First-principles data

tetragonal Al3 Nb1 Pd2 (P4/mmm) by PET-OMAD-S (machine-learned potential) (remark: without LO-TO splitting) → top zone-centre optical mode 316 cm⁻¹
27R-SiC (R3m), +3% uniaxial strain along [1-100] by DFT (PBEsol) (remark: without LO-TO splitting) → top zone-centre optical mode 929 cm⁻¹; vs observed: unstrained SiC (3-layer polytype, F-43m): highest zone-centre phonon 795 cm⁻¹ (Raman)
cubic Ag3 Nb1 S4 (I-43m) by DFT (PBEsol) (remark: without LO-TO splitting) → top zone-centre optical mode 385 cm⁻¹
NiAu4Cu (P4/mmm) by DFT (PBEsol) (remark: without LO-TO splitting) → top zone-centre optical mode 221 cm⁻¹
GaAlB2Sb4 (Pmm2), +1% biaxial strain in the (001) plane by DFT (PBEsol) (remark: without LO-TO splitting) → top zone-centre optical mode 504 cm⁻¹
hexagonal Li1 Na1 S2 (P-6m2) by SevenNet-l3i5 (machine-learned potential) (remark: without LO-TO splitting) → top zone-centre optical mode 413 cm⁻¹
tetragonal Li1 S2 Y1 (I4_1/amd) by DFT (PBEsol) (remark: without LO-TO splitting) → top zone-centre optical mode 293 cm⁻¹
trigonal Hg4 Se5 Te1 Zn2 (P3m1), +2% isotropic strain within the (10-10) plane by Stillinger-Weber (force field) (remark: without LO-TO splitting) → top zone-centre optical mode 305 cm⁻¹